First-principles data

| crystal | space group | case | functional | remark | volume [Å³ per atom] | lab value |
|---|---|---|---|---|---|---|
| ScInN₂ | No. 166 | under biaxial strain of -1.2% in the (0001) plane | PET-OMAD-S (machine-learned potential) | - | 12 | - |
| anti-Ruddlesden-Popper Sr₄Sb₂O | - | - | MACE-MPA-0+D3(BJ) (machine-learned potential) | - | 30 | - |
| PdAs₂O₆ (palladium metaarsenate) | No. 162 | - | GGA-PBEsol | - | 11 | - |
| Ni₆GeSi | No. 123 | under biaxial strain of -1% in the (001) plane | GGA-PBEsol | - | 11 | - |
| In2NSb | R3m | -1.5% uniaxial strain along [11-20] | r²SCAN | - | 24 | - |
| MnFe4 | I4/mmm | - | GGA-PBE | doubtful | 11 | - |
| V | Im-3m | - | r²SCAN | - | 13 | volume = 13.83 Å³/atom (298 K, diffraction) |
| Cd₂MgSeTe₂ | No. 156 | under biaxial strain of +2% in the (0001) plane | GGA-PBE | - | 34 | - |
| Hg₂SeS | No. 115 | - | rev-vdW-DF2 | - | 29 | - |
| CdHgS₂ | No. 25 | under biaxial strain of -3% in the (100) plane | PET-OMat-S (machine-learned potential) | - | 26 | - |
| 2H-gold | - | - | GGA-PBE | - | 18 | volume = 17.77 Å³/atom (diffraction) |
| InGaN₂ | No. 156 | under biaxial strain of -3% in the (112̄0) plane | GFN1-xTB (tight binding) | - | 14 | - |
| Co2GeSi | P21 | - | PW91 | - | 12 | - |
| In₂Ga₂SbAs₃ | No. 160 | - | optB88-vdW | - | 29 | - |
| Ba₂ScTaO₆ | No. 123 | - | GGA-PBE | - | 14 | - |
| KClF₄ (potassium tetrafluorochlorate) | No. 140 | - | PET-MAD-S 1.6 (machine-learned potential) | - | 17 | - |
| LiInCl4 | R-3m | at 4 GPa | GGA-PBEsol | - | 20 | - |
| K₃Re₂OBr₁₀ | No. 139 | - | MACE-MPA-0 (machine-learned potential) | - | 33 | - |
| In2ScAlN4 | Cm | - | r2SCAN+rVV10 | - | 14 | - |
| Cu₄TiS₄ | No. 121 | pressurized to 10 GPa | DFT-LDA | - | 15 | - |
| MnFePd6 | P4/mmm | - | PET-OMat-S (machine-learned potential) | - | 15 | - |
| TiWC2 | P4/mmm | - | revPBE | - | 10 | - |
| B₆N₅P | No. 8 | under biaxial strain of +1% in the (010) plane | GFN1-xTB (tight binding) | - | 7 | - |
| SnSiO4 | Cmmm | +1% biaxial strain in the (001) plane | rigid-ion Morse (force field) | - | 10 | - |
| In₆NP₂As₃ | No. 156 | - | DFT-LDA | - | 24 | - |
| InGa3N4 | Pm | - | GGA-PBE | - | 13 | - |
| BAlAsSb | Pmm2 | - | MACE-MPA-0 (machine-learned potential) | doubtful: it relaxed to a cell whose proportions differ from the given one's by over 8% | 20 | - |
| WMoO6 | P4/n | -2.25% uniaxial strain along [100] | GGA-PBE | - | 14 | - |
| MnFe2Pt4Ni5 | Pmm2 | -1.5% uniaxial strain along [100] | GGA-PBEsol | - | 12 | - |
| Rh₂Cu₃Al₃ | No. 187 | - | MACE-MPA-0 (machine-learned potential) | - | 15 | - |
| Sn₃SSe₂ | No. 65 | - | SevenNet-l3i5 (machine-learned potential) | - | 27 | - |
| MgZrO₃ (magnesium zirconate) | No. 140 | - | GGA-PBE | - | 13 | - |